Computed values

formula & space group & system & method & remark & theoretical minimum vertical band gap [eV] & measured \\
\hline
YLuO3 & #156 & keeping the LaLuO3 lattice & GW (G₀W₀@PBE) & doubtful & 4.969 & - \\
Bi2Te3 & R-3m & - & LDA & - & 0.201 & smallest direct gap = 0.18 eV \\
MgGeO2 & #36 & - & LDA & - & 2.359 & - \\
PbO & #31 & - & rev-vdW-DF2 & - & 1.811 & PbO (P4/nmm): smallest direct gap = 2.84 eV (300 K, optical absorption) \\